First-principles data

When Y3Si2 (space group R-3, #148) is calculated with r2SCAN, the calculated band gap is 0.00 eV. We ran r2SCAN on ScAg3 (space group I4/mmm, #139) and found that its magnetic moment is 0.00 μB per atom. We ran r2SCAN on GdHf6TaO16 (space group P1, #1) and found that its shear modulus is 75 GPa and its Young's modulus is 192 GPa. We ran py-sc-fermi, on r2SCAN's energies with HSE06's band edges on Ba2SrO3 (space group Immm, #71) (put: acceptor, on: cation, density: 19, kelvin: 700, level: hse06-edges) and found that its log10 of the free holes per cm³ at 700 K is 17.1 and its Fermi level at 700 K, above the valence-band top is 0.52 eV. We ran two-component LDA on Cu3Ru4O12 (space group Im-3) (vacancy: Cu) and found that its share of the positron within 2 Å of the missing Cu is 46 %. We ran r2SCAN on Ca2HfO3 (space group P63/mmc) and found that its density is 6.68 g/cm³ and its cohesive energy is 6.13 eV/atom. We ran r2SCAN on Zr4H (space group P3m1, #156) and found that its calculated band gap is 0.00 eV. When Ca4Hf3Ta2N10 (space group C2/m, #12) (compare: mixture) is calculated with PBEsol, the volume in PBEsol is 12.92 Å³ per atom and the formation energy in PBEsol is -1.521 eV per atom. When Ti7S13 (space group P321) is calculated with r2SCAN+rVV10, the density is 2.89 g/cm³, the cohesive energy is 5.20 eV/atom and the states at Fermi level is 0.301 per eV per atom. When Li7Sr8Mg3Ga8Al14N31 (space group P1, #1) is calculated with r2SCAN, the volume is 12.1 Å³ per atom. We ran HSE06 on YBiO3 (space group R3c) and found that its calculated least direct gap is 4.52 eV. In the lab, YBiO3 (defective fluorite-type cubic, Fm-3m) shows a smallest direct gap of 3.6 eV (film, spectroscopic ellipsometry and optical transmission). We ran r2SCAN on the (011) surface of TaFeCo (space group Imma) and found that its surface energy is 2.81 J/m². We ran r2SCANh on La9Ta2PoO21 (space group P1, #1) and found that its volume is 15.3 Å³ per atom. We ran PBEsol on Pu4Tc7Ge6 (space group Im-3m, #229) and found that its magnetic moment is 0.75 μB per atom. When a (110) slab of Sc4Hf3N8 (space group I4/mmm, #139) is calculated with r2SCAN, the surface energy is 1.31 J/m². We ran r2SCAN+rVV10 on a (10-14) slab of LaTaC2 (space group R-3m, #166) and found that its work function is 3.15 eV. When a (210) slab of NiGeTe (space group P2_13, #198) (no spin) is calculated with r2SCAN, the surface energy is 0.65 J/m². We ran r2SCAN on iron diboride (space group Pnma, #62) and found that its density is 6.06 g/cm³ and its cohesive energy is 5.82 eV/atom. We ran r2SCAN on a (10-14) slab of CrVN2 (space group P6_3/mmc, #194) and found that its surface energy is 2.52 J/m². We ran r2SCAN on a (10-13) slab of HfPd3 (space group P6_3/mmc, #194) and found that its work function is 4.39 eV. We ran r2SCAN+D4 on a (001) slab of NbTe2Br2 (space group C2/m, #12) and found that its ionization energy is 4.97 eV. We ran r2SCAN+rVV10 on a (01-12) slab of CsZr2(AsO4)3 (space group R-3c, #167) and found that its semilocal electron affinity is 2.45 eV and its semilocal ionisation energy is 7.82 eV. When a neutral Pd vacancy defect in HfTaPd6 (space group P6_3/mmc, #194) is calculated with r2SCAN, the change of the net moment by a vacancy is 0.00 μB. When PbCu4Au3O12 (space group Im-3, #204) is calculated with r2SCAN+U, the magnetic moment is 0.00 μB per atom.